Calculations on the Al_{Zn} defect (site 2 of 2) in ZrPd₅Zn₄ in P4/mmm (1 in 16) with r2SCAN yield a ΔE_sub of -0.64 eV.
With r2SCAN+rVV10, we obtain for a Rb₂Ni₃S₄(110) slab in Fmmm (7.5 Å film) a work function of 3.87 eV.
With PBEsol, we obtain for a Ru₅Ir(10-10) slab in P-62m (8.1 Å film) a density of states within about 0.2 eV of the Fermi energy of 1.455 states/eV per atom.
Calculations on LiYF4 in I41/a with SevenNet-l3i5+D3(BJ) (machine-learned potential) yield a volume per atom of 12.2 A^3/atom. When LiYF4 (I41/a) is measured, the volume is 11.93 Å³/atom (diffraction).